Simulation summary

- triclinic Au2N4TeSe (space group P-1, No. 2), 100% unlike-species pairs, P-1 ordering: r2SCAN+D3(BJ) calculated VBM–CBM gap 1.24 eV
- rhombohedral Mg2LaTaO6 (space group R-3, No. 148), +2% axial strain in the [11-20] direction: N12 total energy per atom referenced to zero strain 3.251 meV atom⁻¹, tension-positive uniaxial stress 4.418 GPa
- trigonal K6OSe2 (space group P-3m1, No. 164), applied [1-100]–[0001] shear of +1.5%: DSH calculated VBM–CBM gap 3.85 eV
- SiGe (space group Pmma): BLYP V/N 23.2 A^3/atom
- monoclinic Sc4SbTe3S (space group Cm, No. 8): PBEsol V/N 24.8 A^3/atom
- orthorhombic Nb5B6 (space group Cmmm, No. 65), +1% axial strain in the [010] direction: r2SCAN maximum distance from B to its first-shell neighbors 1.880 Å, avg. transverse strain εT -0.208 %
- tetragonal GaAlTe2 (space group I4/mcm, No. 140): HSE06 calculated direct band gap 0.793 eV
- cubic TaCu (space group Pm-3m, No. 221): MS2 calculated VBM–CBM gap 0.00 eV
- triclinic C10H14O4Pt (space group P-1, No. 2), at a pressure of 1.5 GPa: r2SCAN+rVV10 V/N 8.3 A^3/atom [measured: C10H14O4Pt (P-1) at ambient pressure: volume 9.54 Å³/atom (200 K, diffraction)]
- monoclinic K2MgZrSe3S (space group C2/m, No. 12), 50% unlike-species pairs, C2/m ordering: PET-OMat-S (machine-learned potential) GH 23.10 GPa, Hill Young's modulus EH 57.97 GPa, highest zone-center phonon frequency of the computed cell 277.2 1/cm, E − E(Pm ordering) 11.42 meV atom⁻¹, VRH Poisson's ratio 0.255, speed of sound (longitudinal, polycrystalline) 4.366 km/s
- cubic LuCr4Cu3O12 (space group Im-3, No. 204): r2SCAN (remark: doubtful) ΔHf -1.99 eV per atom
- Nb2MoO8 (space group Cmm2): r2SCAN maximum distance from Mo to its first-shell neighbors 1.905 Å